| Compound | Space group | System | Functional | Result | experiment |
|---|---|---|---|---|---|
| orthorhombic InS | Pnnm, no. 58 | relaxed from P21/c | DFT-PBEsol | energy relative to the Pnnm structure 0.00 meV/atom | - |
| rhombohedral perovskite LaAlO3 | - | 2 GPa | DFT-r2SCAN | volume 10.8 Å³ per atom | LaAlO3 (R-3c) at ambient pressure: volume 10.85 Å³/atom (diffraction) |